DFT results

crystal & space group & functional & remark & result & experimental value \\
\hline
MnCuSm$_{2}$O$_{6}$ & P2$_{1}$/c, No. 14 & HSE06 & 4f moments left out & largest atomic magnetic moment 2.62 μ_B; volume magnetization μ$_{0M}$ 0.41 T & - \\
L12 Pt$_{3}$V & - & r2SCAN & - & largest atomic magnetic moment 1.69 μ_B; volume magnetization μ$_{0M}$ 0.27 T; magnitude of the spin polarisation of the Fermi-level density of states 62 %; E(lowest non-FM order) − E(FM) 41 meV per magnetic atom & saturation moment per atom = 0.025 μB (4.2 K, high-field magnetization to 150 kOe); Pt3V (phase not stated): ordered moment = 1 μB (for V, 1.7 K, atomically ordered) \\